Computed values

Compound & Symmetry & measured & Method & Strongest IR peak position [cm⁻¹] & Integrated intensity of the strongest infrared band [km/mol per formula unit] & Volume-normalised total infrared band strength [km/mol per Å³] & Relative contribution of the strongest band to the total infrared intensity [%] & ω$_{max}$(Γ) without LO-TO splitting [cm⁻¹] \\
\hline
PdGeF$_6$ & R-3, #148 & - & r²SCAN & 578 & 856 & 22.34 & 38 & 639 \\
spinel Fe$_2$MnO$_4$ & Fd-3m, #227 & Fe2MnO4 (Fd-3m): highest zone-centre phonon = 609 cm⁻¹ (nanostructure, 6 nm, Raman) & r2SCAN+U & 304 & 3860 & 71.51 & 70 & 633 \\
GaInZnCu$_2$Se$_5$ & C222$_1$, #20 & - & r²SCAN & 214 & 278 & 6.63 & 18 & 242 \\